## CdHg3S4 [R3m, No. 160], at 0.5 GPa
GGA-PBEsol results
volume: 25.0 Å³ per atom

## MgZn4Se3Te2 [Cm, No. 8], -1% biaxial strain in the (001) plane
GGA-PBEsol results
volume: 25.1 Å³ per atom

## Nb4CN [C2/m, No. 12]
AM05 results
volume: 13.7 Å³ per atom

## HfCoZn [Cmcm, No. 63], -0.75% uniaxial strain along [100]
rMS-RPBEl results
volume: 14.8 Å³ per atom

## PbSnSSe [R-3m]
r²SCAN results
volume: 26.9 Å³ per atom

## BaSrCo3O5 [Amm2, No. 38]
r²SCAN results
remark: doubtful: it relaxed to a cell whose proportions differ from the given one's by over 8%
volume: 14.1 Å³ per atom

## BAl6P6As [R3m, No. 160]
HSE results
volume: 19.6 Å³ per atom

## TaIrGe [F-43m], +2% biaxial strain in the (110) plane
rSCAN results
volume: 18.2 Å³ per atom

## BaPtIn3 [I4mm, No. 107]
TM results
volume: 26.2 Å³ per atom

## InAl2P2Sb [I-4m2, No. 119], at 4 GPa
r²SCAN results
volume: 23.7 Å³ per atom

## post-perovskite magnesium metagermanate [Cmcm, No. 63], +0.75% uniaxial strain along [010]
GGA-PBEsol results
volume: 9.2 Å³ per atom
observed: unstrained MgGeO3 (C2/c): volume = 10.88 Å³/atom (293 K, diffraction)

## La2BiSb2 [Immm, No. 71]
GGA-PBEsol results
volume: 30.7 Å³ per atom

## CaHg [Cmcm]
HSE results
volume: 29.2 Å³ per atom

## Zn5S4Se [R3m, No. 160]
PET-OMat-S (machine-learned potential) results
volume: 20.9 Å³ per atom

## SrHfCuAs2 [I-4m2, No. 119]
vdW-DF2 results
volume: 24.5 Å³ per atom

## Sc4Mo2AsTe [Cmmm, No. 65]
SG4 results
volume: 20.3 Å³ per atom

## TiCo2Pt [P4/mmm, No. 123], -2.25% biaxial strain in the (001) plane
r2SCAN+rVV10 results
remark: doubtful
volume: 12.5 Å³ per atom

## Sr2ZnO3 [Immm, No. 71]
SevenNet-l3i5 (machine-learned potential) results
volume: 15.3 Å³ per atom

## SnGeSe4 [C2, No. 5], -3% uniaxial strain along [100]
vdW-DF2 results
volume: 32.1 Å³ per atom

## Pb3STeSe [Cmcm, No. 63]
r²SCAN results
volume: 30.5 Å³ per atom

## CaMgSe2 [R-3m, No. 166]
PET-OMAD-S (machine-learned potential) results
volume: 22.6 Å³ per atom

## InAl5N4As2 [R3, No. 146]
TM results
volume: 15.7 Å³ per atom

## MgTiAgIn [P4mm]
AM05 results
volume: 18.6 Å³ per atom

## Cs2GeF2Cl4 [I4/mmm], at 3 GPa
r2SCAN+D3(BJ) results
volume: 23.8 Å³ per atom